Simulation summary

## diamond (carbon), (001)-plane biaxial strain: +2%, cell clamped out of plane
GGA-PBE results
average electron effective mass: 0.42 m_0
experiment: unstrained C (diamond, Fd-3m): electron mass = 0.386 m_e (single crystal, conductivity, time-resolved cyclotron resonance)

## GaBPSb (space group P3m1), under biaxial strain of +1% in the (0001) plane
GGA-PBEsol results
remark: doubtful
average electron effective mass: 0.32 m_0

## LiF (space group Fm-3m), +0.5% biaxial strain in the (111) plane
SCAN results
average electron effective mass: 0.86 m_0

## ScGaN₂ (space group R3̄m)
LDA results
average electron effective mass: 0.48 m_0

## GaBP2 (space group P-4m2)
LDA results
remark: doubtful: the gap is so narrow that the bands may be inverted
average electron effective mass: 0.25 m_0

## wurtzite zinc sulfide, (0001)-plane biaxial strain: +3%, cell clamped out of plane
revPBE+D3(BJ) results
average electron effective mass: 0.18 m_0
experiment: unstrained ZnS (P63mc): electron mass = 0.28 m_e (experimental value quoted from Madelung's 1992 compilation)

## Ca₂MgWO₆ (calcium magnesium tungstate) (space group Fm3̄m)
vdW-DF2 results
remark: doubtful
average electron effective mass: 1.22 m_0

## 3C-silicon carbide, ε = -3% along [001], all other strain components zero
GFN1-xTB (tight binding) results
remark: doubtful: the result may have an error that comes from the set-up or the analysis
average electron effective mass: 0.43 m_0
experiment: unstrained SiC (zincblende, F-43m): electron mass = 0.31 m_e

## B2PSb (space group P-4m2), at 4 GPa
GGA-PBEsol results
average electron effective mass: 0.30 m_0

## YGaN₂ (space group P4̄m2), (001)-plane biaxial strain: -3%, cell clamped out of plane
GGA-PBEsol results
average electron effective mass: 0.24 m_0

## CsAu (cesium auride) (space group Pm3̄m), ε_[001] = -1.2%, uniaxial
PBE+D3(BJ) results
remark: doubtful
average electron effective mass: 0.24 m_0

## BAlN₂ (space group P3m1)
LDA results
average electron effective mass: 0.49 m_0

## Cu₄IBr₃ (space group P4̄3m)
GGA-PBEsol results
average electron effective mass: 0.13 m_0

## MgZnSe₂ (space group P3m1), under biaxial strain of -0.5% in the (0001) plane
revTPSS results
average electron effective mass: 0.14 m_0

## FeSeS (space group P2₁2₁2), 2/2 superlattice
RPBE results
average electron effective mass: 1.49 m_0

## cristobalite-type boron phosphate (space group I4̄)
GLLB-SC results
average electron effective mass: 0.61 m_0

## rock-salt CaS (space group Fm-3m), at 2 GPa
r²SCAN results
average electron effective mass: 0.40 m_0

## CdGeN₂ (cadmium germanium nitride) (space group R3̄m)
GGA-PBEsol results
average electron effective mass: 0.11 m_0

## B6P (space group R-3m)
GGA-PBEsol results
average electron effective mass: 0.37 m_0

## rock-salt BaS (space group Fm-3m), +0.75% biaxial strain in the (111) plane
GGA-PBE results
average electron effective mass: 0.43 m_0

## ScAlN₂ (space group P3m1)
GLLB-SC results
average electron effective mass: 0.33 m_0

## anatase titanium dioxide (space group I4₁/amd), under biaxial strain of +2% in the (001) plane
r²SCAN results
average electron effective mass: 0.62 m_0
experiment: unstrained TiO2 (anatase, I41/amd): electron mass = 1 m_e (smallest effective mass, slightly oxygen-deficient)

## NaLiCo₂O₄ (space group R3̄m), 1/1 superlattice
GGA-PBE results
average electron effective mass: 1.31 m_0

## cubic cadmium telluride
PW91 results
average electron effective mass: 0.06 m_0
experiment: electron mass = 0.096 m_e (298 K, density-of-states)

## rock-salt calcium oxide (space group Fm3̄m), ε_[111] = +1.6%, uniaxial
rev-vdW-DF2 results
average electron effective mass: 0.56 m_0
experiment: unstrained CaO (phase not stated): electron mass = 0.5 m_e (700 K, Hall mobility)

## defect chalcopyrite HgAl₂Te₄
GGA-PBEsol results
remark: doubtful
average electron effective mass: 0.27 m_0

## calcite calcium carbonate
GGA-PBE results
average electron effective mass: 1.97 m_0

## CuAu-ordered InGaP₂, under biaxial strain of +2% in the (001) plane
LDA results
average electron effective mass: 0.08 m_0
experiment: InGaP2 (alloy, F-43m): electron mass = 0.092 m_e (film, optically detected cyclotron resonance)

## Cs₄HF₃ (space group Pm3̄m)
WC results
average electron effective mass: 0.64 m_0

## NaCl-type strontium sulfide
GGA-PBE results
average electron effective mass: 0.41 m_0

## In₂AlP₃ (space group I4̄m2)
GGA-PBE results
average electron effective mass: 0.10 m_0

## TiSi₃C₄ (space group P4̄m2)
GGA-PBE results
remark: doubtful
average electron effective mass: 0.38 m_0